tetragonal Mn2 N4 W1 Zn1 (I$\bar{4}$2m, No. 121)
functional: HSE06 hybrid DFT
magnetic moment: 0.00 Bohr magnetons per atom

orthorhombic Au1 B1 Se2 (Pna2$_{1}$, No. 33)
functional: HSE06 hybrid DFT
magnetic moment: 0.00 Bohr magnetons per atom

orthorhombic Mo1 O3 Sm1 (Pnma, No. 62)
functional: r2SCAN meta-GGA
bulk modulus K: 193 GPa

ScTaB4 (Immm), (112) surface
functional: r2SCAN meta-GGA
γ$_{surf}$: 2.88 J m⁻²

tetragonal C18 La5 Sr4 (P4/mmm, No. 123)
functional: r2SCAN meta-GGA
E$_{f}$: -0.21 eV/atom

h-MgO, NSP calculation
functional: r2SCAN meta-GGA
atomic volume: 11.0 Å^3/atom
observed: MgO (Fm-3m): volume = 9.34 Å³/atom (diffraction)

orthorhombic In1 K5 Se4 (Pmn2$_{1}$, No. 31)
functional: HSE06 hybrid DFT
calculated band gap E$_{g}$: 2.91 eV

triclinic Hf3 Pt3 Re8 S16 Se12 (P$\bar{1}$, No. 2)
functional: HSE06 hybrid DFT
calculated smallest direct gap: 1.22 eV

trigonal Au1 Sc1 Te2 (P$\bar{3}$m1, No. 164)
functional: r²SCAN+rVV10
atomic volume: 25.5 Å^3/atom

Os2Si3 (Pbcn)
functional: HSE06 hybrid DFT
calculated smallest direct gap: 1.43 eV
observed: band gap = 2.3 eV (orthorhombic)

orthorhombic Ba1 Ge1 Sn1 (Pnma, No. 62)
functional: r2SCAN meta-GGA
bulk modulus K: 25 GPa

orthorhombic Ba1 Cu1 O2 (Cmcm, No. 63)
functional: r²SCANh
E$_{f}$: -1.88 eV/atom

tetragonal Sn1 Ti1 Zn2 (P4/mmm, No. 123)
functional: r2SCAN meta-GGA
shear modulus of elasticity: 64 GPa
Young modulus: 161 GPa

cubic Ba4 P4 Pt3 Si16 (P$\bar{4}$3n, No. 218)
functional: r2SCAN meta-GGA
E$_{f}$: -0.49 eV/atom

monoclinic Ba1 O8 Ru2 (C2/m, No. 12), (010) face
functional: r2SCAN meta-GGA
γ$_{surf}$: 0.09 J m⁻²

monoclinic Na3 S6 Sc1 Y2 (C2/m, No. 12)
functional: r2SCAN meta-GGA
atomic volume: 21.8 Å^3/atom